First-principles data

| crystal | symmetry | case | method | result | experiment |
|---|---|---|---|---|---|
| Ga | I-43d | +1% biaxial strain in the (111) plane | DFT (PBE) | volume 19.0 Å³/atom | unstrained Ga (Cmcm): volume = 18.63 Å³/atom (220 K, diffraction) |
| bismuth sulfobromide | - | 2D sheet, -1.5% in-plane biaxial strain | PET-OMat-S (machine-learned potential) | energy relative to the unstrained cell 3.300 meV/atom; mean in-plane stress, positive in tension -0.935 N/m | - |